First-principles data

## cubic TiS2 (Fd-3m), P substituting for Ti, 1 in 16
PET-OMAD-S+D3(BJ) (machine-learned potential) results
ΔE_sub: 3.65 eV

## SrMgAu2Ge2 (C2/m, monoclinic), Cu substitutional on Au (Cu_Au), 1 in 8
r²SCAN results
near-Fermi-level density of states (DOS, window half-width ≈ 0.4 eV): 0.380 states/eV per atom

## Cd2ZnSe3(11-20) (P3m1, trigonal), 10.5 Å film
HSE06 results
calculated min. direct gap: 2.253 eV
experiment: bulk Cd2ZnSe3 (alloy, P63mc): band gap = 1.99 eV (295 K, photoluminescence)

## Ba2Sr7 (P-31m, trigonal), neutral H at an interstitial site (H_i), 27-atom cell
PBEsol results
remark: doubtful
net spin magnetic moment per cell: 2.931 μB

## Mo2SSe2Te (Cm, monoclinic)
PET-OMAD-S+D3(BJ) (machine-learned potential) results
E_form: -0.67 eV/atom

## ordered Ta0.5Nb0.5Mo3 (P4/mmm, tetragonal), neutral Nb-on-Ta antisite (Nb_Ta), 32-atom cell, from the pure elements
HSE06 results
remark: doubtful: it includes the strain energy of another functional's geometry
E_form: 0.12 eV

## BaHfSe3(001) (Cmcm, orthorhombic), 5.2 Å film
PET-MAD-S 1.6 (machine-learned potential) results
surface energy γ: 0.37 J/m²

## Au2GaTe3 (Cc, monoclinic)
r²SCAN results
E_form: -0.18 eV/atom